DFT results

PdNi (P-6m2) was studied in DFT-LDA, where its volume equals 12.4 Å^3/atom. W2MoGeSi5 (Cm) ((001)-plane biaxial strain: +1%) was studied in r²SCAN, where its volume equals 13.9 Å^3/atom. Within RPBE, Li2AgSn (F-43m) is found to have a volume of 18.8 Å^3/atom. Experimentally, it has a volume of 17.58 Å³/atom (diffraction). Within GGA-PBE, Pb2TiSnO6 (P4/mmm) is found to have a volume of 13.3 Å^3/atom. Within SevenNet-0 (machine-learned potential), cubic TiS2 is found to have a volume of 19.7 Å^3/atom. When TiS2 (C2/m) is measured, the volume is 39.12 Å³/atom (diffraction). cubic Y2O3 (Ia-3) was studied in MACE-MPA-0 (machine-learned potential), where its volume equals 15.3 Å^3/atom. In the lab, Y2O3 (Ia-3) shows a volume of 14.87 Å³/atom (diffraction). Within GGA-PBEsol, CdZn2O3 (Imm2) is found to have a volume of 13.1 Å^3/atom. InAlGa2As2P2 (Pm) was studied in DFT-LDA, where its volume equals 22.2 Å^3/atom. Au2ClBr (P4/mmm) was studied in GGA-PBE, where its volume equals 21.5 Å^3/atom. Within GGA-PBE, LuTaO4 (P2/c) (under uniaxial strain of +1.5% in the [100] direction) (remark: doubtful: this method may have relaxed the cell to another structure than the given one) is found to have a volume of 12.6 Å^3/atom. As measured, unstrained LuTaO4 (P2/c) has a volume of 11.92 Å³/atom (diffraction). Within PET-OMat-S (machine-learned potential), Nb2O5 (Pbam) is found to have a volume of 18.4 Å^3/atom. Measurements on Nb2O5 (C2/c) find a volume of 11.91 Å³/atom (diffraction). Within MACE-MPA-0 (machine-learned potential), Sr2AlTaO6 (P4/mmm) (at 2 GPa) is found to have a volume of 12.3 Å^3/atom. Within GGA-PBE, ZrWN2 (P-3m1) is found to have a volume of 11.1 Å^3/atom. Al2B2N3Sb (Amm2) (at 6 GPa) was studied in PET-OMAD-S (machine-learned potential), where its volume equals 12.9 Å^3/atom. Within GGA-PBE, K2AgGaH6 (Fm-3m) (at 3 GPa) is found to have a volume of 11.7 Å^3/atom. Within GGA-PBEsol, Be2Ge (Fm-3m) is found to have a volume of 12.6 Å^3/atom.